Calculations on YHfRu2 (P4/mmm, No. 123) with DFT-PBEsol yield a D(E) averaged from about 0.2 eV below to about 0.2 eV above EF of 0.419 states/eV per atom and an avg. Fermi velocity vF of 6.748 10⁵ m/s.
With WC, we obtain for Ag an average volume per atom of 16.9 Å³ per atom. Experimentally, it has a volume of 17.05 Å³/atom (293 K, diffraction).
Calculations on MgCoTi4O8 (F-43m, No. 216) with DFT-PBEsol yield a heat of formation of -2.68 eV per atom.
Calculations on 4H-SiC (-1% biaxial strain in the (0001) plane) with DFT-PBEsol yield an elastic strain energy of 4.002 meV/atom and an average in-plane stress (tensile positive) of -6.231 GPa.
Calculations on B2 TiOs (Pm-3m) with DFT-r2SCAN yield a calculated electronic band gap of 0.00 eV. Experimentally, it has a band gap of 0 eV (B2, a metal, no gap).
With DFT-PBE, we obtain for In2GaAlN4 (P3m1, No. 156) (+1.5% biaxial strain in the (11-20) plane, other dimensions held) a hole conductivity effective mass (directional harmonic mean) of 0.187 m_e, an elastic strain energy of 6.284 meV/atom and an average in-plane stress (tensile positive) of 4.972 GPa.
Calculations on Ge3Si3N8 (R3, No. 146) (-2.4% biaxial strain in the (0001) plane) with DFT-PBE yield an average volume per atom of 10.3 Å³ per atom.
Calculations on FeCoPdNi (Pmmm, No. 47) (+1.5% uniaxial strain along [010]) with DFT-r2SCAN yield a D(E) averaged from about 0.2 eV below to about 0.2 eV above EF of 0.452 states/eV per atom, an avg. Fermi velocity vF of 4.796 10⁵ m/s, an electron spin polarization in an energy window around EF of -37.71 % and a largest on-site spin moment of 3.116 μB.
Calculations on YNi4B (P6/mmm) (+1.5% uniaxial strain along [11-20]) with DFT-PBE yield a D(E) averaged from about 0.4 eV below to about 0.4 eV above EF of 0.575 states/eV per atom.
Calculations on a two-dimensional (2D) nanosheet of WMoTe4 (+2.4% biaxial strain in its plane) with DFT-PBE yield an ionization potential of 4.93 eV.
With DFT-HSE06, we obtain for Cd2B2O5 (P-1) a calculated direct gap Eg,dir of 4.169 eV.
With PET-OMat-S+D3(BJ) (machine-learned potential), we obtain for NaLi5Bi2 (P3m1, No. 156) an elastic tensor component C44 of 13.83 GPa, a Poisson's ratio (Voigt–Reuss–Hill average) of 0.191, a longitudinal wave velocity of the polycrystalline aggregate of 3.407 km s⁻¹, a shear sound speed (polycrystalline) of 2.107 km s⁻¹ and an elastic Debye temperature θD of 250.1 K.
Calculations on Zn2SnSiO6 (R3, No. 146) with MACE-MPA-0+D3(BJ) (machine-learned potential) yield an elastic tensor component C44 of 14.52 GPa and a Poisson's ratio (Voigt–Reuss–Hill average) of 0.388.
With DFT-PBEsol, we obtain for MnCd2ZnO4 (P3m1, No. 156) a heat of formation of -1.16 eV per atom.
With PET-OMAD-S+D3(BJ) (machine-learned potential), we obtain for MgCdSn2O6 (R3) (+4.5% uniaxial strain along [0001], other dimensions held) an elastic strain energy of 13.46 meV/atom and a uniaxial tensile stress (negative in compression) of 7.932 GPa.
Calculations on In4SeS3 (Pm, No. 6) with PET-OMat-S (machine-learned potential) (remark: doubtful: it relaxed to a cell whose proportions differ from the given one's by over 8%) yield a compression modulus of 19 GPa.
With PW91, we obtain for a two-dimensional (2D) nanosheet of TiS2 (remark: doubtful: so small a gap may close between the k-points) a calculated electronic band gap of 0.05 eV.
Calculations on ZrCo6Ge3Si3 (P-6m2, No. 187) (+2.4% biaxial strain in the (0001) plane, other dimensions held) with DFT-r2SCAN yield an average in-plane stress (tensile positive) of 9.068 GPa.
Calculations on a two-dimensional (2D) nanosheet of MoSSe with DFT-r2SCAN yield a calculated electronic band gap of 1.62 eV.
With WC, we obtain for Hf3PtS8 (P2/m, No. 10) (remark: doubtful: it includes the strain energy of another functional's geometry) a heat of formation of -1.37 eV per atom.
Calculations on MoSTe (R3m, No. 160) (at 2 GPa) with DFT (LDA) yield a lowest zone-center optical phonon frequency (negative if imaginary) of 166.4 cm-1.
Calculations on MoSnS4 (Cmmm) (at 3 GPa) with LAK yield a D(E) averaged from about 0.2 eV below to about 0.2 eV above EF of 0.413 states/eV per atom.
Calculations on HgZnTe2 (P3m1, No. 156) (P3m1 order with 17% unlike pairs) with Stillinger-Weber (force field) yield a total energy with respect to the P3m1 configuration with 33% unlike-atom pairs of 0.006 meV/atom.
With r2SCAN+rVV10, we obtain for monoclinic InSe an average volume per atom of 26.8 Å³ per atom.